Simulation summary

An isolated sheet of NbTe2 was studied in DFT (PBEsol) (remark: doubtful), where its DOS within ~0.2 eV of E_F equals 0.735 states/eV per atom. post-perovskite CaIrO3 (-0.5% biaxial strain in the (001) plane) was studied in DFT (PBE) (remark: doubtful), where its DOS within ~0.2 eV of E_F equals 0.490 states/eV per atom. monoclinic HfSnSe4 in P2/m (at 4 GPa) was studied in DFT-LDA, where its DOS within ~0.2 eV of E_F equals 0.224 states/eV per atom. SnPb3 in Fm-3m (on the lattice of ZnPb3) was studied in DFT (PBE), where its DOS within ~0.2 eV of E_F equals 0.563 states/eV per atom. Within DFT (PBEsol), tetragonal GaAl2 in I4/mmm (+0.8% uniaxial strain along [100]) (remark: doubtful: the k-mesh, or the interpolation on it, may be too coarse) is found to have a DOS within ~0.2 eV of E_F of 0.351 states/eV per atom, a Fermi velocity averaged over the Fermi surface of 13.32 10⁵ m/s, a strain energy of 0.158 meV/atom and a σ_uniaxial (tensile > 0) of 0.795 GPa. tetragonal SrCuZnGe2 in I-4m2 was studied in DFT (PBE), where its DOS within ~0.2 eV of E_F equals 0.242 states/eV per atom. Within DFT (PBE), Ti2S2Te in I41md (on the lattice of Ga2S2Te) is found to have a DOS within ~0.2 eV of E_F of 1.024 states/eV per atom, a spin polarization around the Fermi energy of 60.02 % and a highest spin moment of any atom of 0.800 Bohr magnetons. monoclinic Ru2NiCu in Cm (on the lattice of Co2NiCu) was studied in DFT-LDA, where its DOS within ~0.2 eV of E_F equals 0.883 states/eV per atom and its Fermi velocity averaged over the Fermi surface equals 3.124 10⁵ m/s. Within WC, orthorhombic Fe2PdPt3Ni2 in Cmmm is found to have a DOS within ~0.2 eV of E_F of 0.889 states/eV per atom, a spin polarization around the Fermi energy of -51.90 % and a highest spin moment of any atom of 3.110 Bohr magnetons. Within DFT (PBEsol), rhombohedral TaMoCSi in R3m (-0.8% biaxial strain in the (0001) plane) is found to have a DOS within ~0.2 eV of E_F of 0.776 states/eV per atom, a Fermi velocity averaged over the Fermi surface of 3.934 10⁵ m/s, a strain energy of 1.334 meV/atom and an average in-plane stress (tensile positive) of -1.931 GPa. Within DFT (PBE), trigonal ordered SnZnS1.5Se0.5 in P3m1 (on the lattice of Hg2Zn2S3Se) is found to have a DOS within ~0.2 eV of E_F of 0.097 states/eV per atom. Within DFT (PBE), FeB-type YNi in Pnma (+3.38% shear strain between [010] and [001]) is found to have a DOS within ~0.2 eV of E_F of 0.752 states/eV per atom, a strain energy of 2.606 meV/atom and a shear stress τ of 1.273 GPa. Within DFT-LDA, tetragonal Cr2Tl in I4/mmm is found to have a DOS within ~0.2 eV of E_F of 0.914 states/eV per atom and a Fermi velocity averaged over the Fermi surface of 3.088 10⁵ m/s. tetragonal ordered Sn0.5Ge0.5 in I-4m2 (at 6 GPa) was studied in DFT-LDA, where its DOS within ~0.2 eV of E_F equals 0.386 states/eV per atom and its Fermi velocity averaged over the Fermi surface equals 13.49 10⁵ m/s. Heusler LuCu2In in Fm-3m (+0.75% shear strain between [110] and [001]) was studied in DFT-LDA, where its DOS within ~0.2 eV of E_F equals 0.332 states/eV per atom and its Fermi velocity averaged over the Fermi surface equals 7.212 10⁵ m/s. monoclinic ordered W0.25Mo0.75N in C2/m (+4.5% shear strain between [100] and [010]) was studied in r2SCAN meta-GGA, where its DOS within ~0.2 eV of E_F equals 0.421 states/eV per atom, its strain energy equals 17.22 meV/atom and its shear stress τ equals 12.13 GPa. TiZr2TaSi4 in Pmm2 was studied in LAK, where its DOS within ~0.2 eV of E_F equals 0.488 states/eV per atom. monoclinic CoNi3Ge2Si2 in Pm (+3% uniaxial strain along [010], other dimensions held) was studied in DFT (PBEsol), where its DOS within ~0.2 eV of E_F equals 0.317 states/eV per atom, its strain energy equals 6.371 meV/atom and its σ_uniaxial (tensile > 0) equals 5.487 GPa. Zn3Sb2P4 in P-43m was studied in r2SCAN meta-GGA (remark: doubtful), where its DOS within ~0.2 eV of E_F equals 0.173 states/eV per atom. tetragonal Hf4N3 in I4/mmm was studied in r²SCAN+D3(BJ), where its DOS within ~0.2 eV of E_F equals 0.416 states/eV per atom. rock-salt TiC in Fm-3m was studied in DFT (PBEsol), where its DOS within ~0.2 eV of E_F equals 0.151 states/eV per atom, its Fermi velocity averaged over the Fermi surface equals 5.560 10⁵ m/s, its free-carrier plasma energy averaged over all directions equals 3.600 eV and its bulk resistivity × MFP, directional mean equals 23.42 10⁻¹⁶ Ω m². orthorhombic SnAl3 in Cmmm was studied in DFT (PBEsol), where its DOS within ~0.2 eV of E_F equals 0.458 states/eV per atom, its polycrystalline shear modulus in the Voigt-Reuss-Hill approximation equals 10.54 GPa, its modulus of elasticity (Hill average) equals 29.98 GPa, its ν_H equals 0.423, its v_L (polycrystal) equals 4.273 km/s and its polycrystalline transverse sound velocity equals 1.561 km/s. In experiments on Co (Im-3m), the ordered moment is 1.7 μB (film, for Co). cubic Co in Im-3m was studied in DFT (PBEsol), where its DOS within ~0.2 eV of E_F equals 1.434 states/eV per atom, its Fermi velocity averaged over the Fermi surface equals 3.261 10⁵ m/s, its spin polarization around the Fermi energy equals -80.06 % and its highest spin moment of any atom equals 1.675 Bohr magnetons. rhombohedral CdCuO2 in R3m was studied in r2SCAN meta-GGA, where its DOS within ~0.2 eV of E_F equals 0.610 states/eV per atom, its Fermi velocity averaged over the Fermi surface equals 1.824 10⁵ m/s, its spin polarization around the Fermi energy equals -91.94 % and its highest spin moment of any atom equals 0.603 Bohr magnetons.